Simulation summary

At the LDA (VWN) level, a 2D slab of 1T-hafnium diselenide (space group No. 164) (3 layers) shows a calculated smallest direct gap of 1.261 eV. When bulk HfSe2 (1T, P-3m1) is measured, the smallest direct gap is 2.02 eV (reflectivity). At the HSE06@PBE level, Al2Ga3AsSb4 (space group No. 8) shows a calculated smallest direct gap of 1.303 eV. At the DFT-HSE06 level, a (11-20)-oriented surface of AlInPAs (space group No. 160) (6.2 Å film) shows a calculated smallest direct gap of 1.123 eV. According to DFT-PBE, a (001)-oriented surface of rock-salt strontium oxide (13.0 Å film) has a calculated smallest direct gap of 2.437 eV. As measured, bulk SrO (NaCl type, Fm-3m) has a smallest direct gap of 5.79 eV (single crystal, 2 K, direct gap at X point). At the DFT-PBE level, a 2D slab of MoWTe4 (space group No. 12) (1 layer) shows a calculated smallest direct gap of 1.170 eV. At the revPBE level, a 2D slab of GaInSSe (space group No. 160) (1 layer) shows a calculated smallest direct gap of 1.439 eV. According to HSE06@PBE, the (11-20) surface of wurtzite GaAs (space group P63mc) (8.0 Å film) has a calculated smallest direct gap of 2.178 eV. Measurements on bulk GaAs (F-43m) find a band gap of 1.43 eV (bulk). At the LDA (VWN) level, a sheet of ZnI2 (space group P42/nmc) (2 layers) shows a calculated smallest direct gap of 2.381 eV. As measured, bulk ZnI2 (I41/acd) has a band gap of 4.75 eV. According to HSE06@PBE, a (10-10)-oriented surface of wurtzite gallium phosphide (10.1 Å film) has a calculated smallest direct gap of 2.240 eV. Measurements on GaP (P63mc) find a band gap of 2.19 eV (nanostructure, film, 10 K, photoluminescence excitation). According to HSE06@PBE, a 2D slab of Ge2SbAlSe5 (space group No. 156) (1 layer) has a calculated smallest direct gap of 1.055 eV. At the DFT-PBEsol level, a (010)-oriented surface of NbLaBa2O6 (space group No. 12) (9.1 Å film) shows a calculated smallest direct gap of 2.139 eV. At the DFT (LDA) level, a (10-10)-oriented surface of LiAgCl2 (space group No. 166) (6.4 Å film) shows a calculated smallest direct gap of 1.198 eV. At the HSE06+D3(BJ) level, GaInSe2 (space group No. 156) shows a calculated smallest direct gap of 1.136 eV. According to DFT-PBEsol, the (11-20) surface of wurtzite CdTe (space group P63mc) (11.5 Å film) has a calculated smallest direct gap of 1.470 eV. In the lab, CdTe (wurtzite, P63mc) shows a band gap of 1.53 eV (nanostructure, micro-photoluminescence). At the DFT-PBEsol level, MgZnO2 (space group I41/amd) shows a calculated smallest direct gap of 2.769 eV. Experiment gives MgZnO2 (alloy, P63mc) a band gap of 4.5 eV (film). According to HSE06@PBE, a (110)-oriented surface of chalcopyrite zinc silicon phosphide (5.7 Å film) has a calculated smallest direct gap of 0.931 eV. In the lab, bulk ZnSiP2 (I-42d) shows a smallest direct gap of 3.03 eV (80 K, thermoreflection). At the DFT-r2SCAN level, PZT 50/50 (space group No. 38) shows a calculated smallest direct gap of 2.639 eV. According to DFT-r2SCAN, the (0001) surface of hexagonal Na3Sb (space group P63/mmc) (4.8 Å film) has a calculated smallest direct gap of 0.996 eV. Experimentally, bulk Na3Sb (α, P63/mmc) has a band gap of 1.1 eV. At the revPBE level, a 2D slab of alpha-germanium monosulfide (2 layers) shows a calculated smallest direct gap of 1.601 eV. In experiments on bulk GeS (Pnma), the smallest direct gap is 1.6 eV (single crystal, room-temperature absorption). According to PBEsol0, the (001) surface of In2MoO6 (space group P42/mnm) (19.3 Å film) has a calculated smallest direct gap of 3.091 eV. According to DFT-PBEsol, rutile (titanium dioxide) has a calculated smallest direct gap of 1.830 eV. Measurements on it find a smallest direct gap of 3.2 eV (rutile). At the DFT-r2SCAN level, the (100) surface of CdBiS2Br (space group C2/m) (19.9 Å film) shows a calculated smallest direct gap of 1.116 eV. According to DFT-HSE06, a (001)-oriented surface of rock-salt gallium nitride (space group No. 225) (6.4 Å film) has a calculated smallest direct gap of 2.276 eV. Experimentally, bulk GaN (P63mc) has a band gap of 3.36 eV (300 K, direct). At the HSE06@PBE level, the (11-20) surface of GaAlN2 (space group P3m1) (6.3 Å film) shows a calculated smallest direct gap of 3.533 eV.